- monoclinic sodium hydroxide in P2₁/m, No. 11, -1% biaxial strain in the (001) plane: r2SCAN atomic volume 10.3 A^3/atom [observed: unstrained NaOH (P21/m): volume = 10.98 Å³/atom (diffraction)]
- O₅PbW in Pm, No. 6, on the lattice of SnWO5: PBEsol mean NN distance 1.919 Å, average of the 5 shortest interatomic distances from the Pb site 2.119 Å
- CoGe₂NiTi₂ in Pmn2₁, No. 31, +1.2% biaxial strain in the (001) plane: r2SCAN DOS within ~0.4 eV of EF 0.680 states/eV per atom
- GeN₄Si₂ in Pm, No. 6, +2.4% biaxial strain in the (001) plane: PET-OMat-S (machine-learned potential) energy difference ΔE with respect to the unstrained lattice 15.48 meV/atom, average of the two in-plane principal stresses (tension taken as positive) 8.938 GPa
- MnPdOSe in Cm: r2SCAN magnetic moment per atom 0.00 μB/atom
- Ca₂O₆TaZr in P4/mmm, No. 123: PBEsol atomic volume 13.2 A^3/atom
- ordered Cd₀.₅Zn₀.₅S₀.₇₅Se₀.₂₅ in P3m1, No. 156, +3.6% uniaxial strain along [1-100]: GW (G0W0 from PBE) computed minimum direct band gap 1.501 eV
- Li₂O₆PTa in P4/m, No. 83, at 8 GPa: HSE06@PBE computed minimum direct band gap 4.842 eV